DFT results

KNaBr2 in P-3m1; PET-OMAD-S (machine-learned potential); ΔHf -1.72 eV per atom
Cs2 F9 Ni2 Rb1 in P6₃/mmc, no. 194; r²SCAN; max. atomic spin moment ms 1.010 μB
Ba2 La1 O6 Sb1 in C2/m, no. 12; GGA-PBE; Hill shear modulus 36.84 GPa; Young's modulus (Voigt–Reuss–Hill average) 99.85 GPa; E − E(R-3) 0.01 meV atom⁻¹; Voigt-Reuss-Hill Poisson ratio ν_VRH 0.355; longitudinal sound velocity vl (polycrystalline) 5.083 km/s; transverse elastic wave velocity in the polycrystal 2.409 km/s
B3 Ga3 Gd1 in R3m, no. 160; PW91 (remark: doubtful); average DOS within approximately ±0.2 eV of the Fermi level 0.286 states/eV per atom; spin polarization near the Fermi level 46.06 %
Pt7NiGe3Si5 in Pm, +2.4% biaxial strain in the (001) plane; r²SCAN; average DOS within approximately ±0.4 eV of the Fermi level 0.248 states/eV per atom
Pt2NiCu3 in Cm, -3% biaxial strain in the (001) plane; EAM (force field); volume 11.7 Å³ per atom
C14 Be₂Fe; SCAN; magnetic moment per atom 0.70 μB/atom [measured: saturation moment per atom = 0.6467 μB (5 K, magnetization)]
Au2 Cu1 In1 Sn1 in P3m1, no. 156; GGA-PBE; theoretical bandgap energy 0.00 eV
Pt1 S2 Se2 Zr1, two-dimensional crystal, +0.75% in-plane uniaxial strain perpendicular to the shortest lattice vector; GGA-PBE; in-plane transverse strain -0.139 %
Cu1 Ti1 in C2/m, no. 12; r²SCAN (remark: doubtful: it includes the strain energy of another functional's geometry); ΔHf 0.02 eV per atom [measured: Cu1 Ti1 (P4/nmm): formation enthalpy = -19.2 kJ/mol (powder, high-temperature calorimetry)]
Ca1 O6 Sr1 Zr2 in Pmm2, no. 25; MACE-MPA-0 (machine-learned potential) (remark: without LO-TO splitting); highest optical phonon frequency at Γ 752 cm-1
Cu3 P1 Sb1 in P-6m2, no. 187, cell parameters taken from Cu₃PAs; GGA-PBEsol; ⟨dNN⟩ 2.227 Å; mean Sb-site bond distance (CN = 6) 2.521 Å
In2 N8 Si3 Zn3 in Pm, no. 6; PET-OMAD-S (machine-learned potential); bulk modulus 167 GPa
wurtzite AlN in P6₃mc, no. 186, (10-10) in-plane biaxial strain of +1.6%; GW (G0W0 from PBE); theoretical bandgap energy 5.49 eV [measured: unstrained AlN (hexagonal, P63mc): band gap = 5.9 eV (293 K)]
As7 Ga1 In6 in R3m, no. 160, (0001) in-plane biaxial strain of +1%; GGA-PBE; strain component in the direction normal to (0001) -0.571 %
B7 C1 Cr1 Mn1 in Pm, no. 6; GGA-PBEsol; mean Mn-site bond distance (CN = 12) 2.129 Å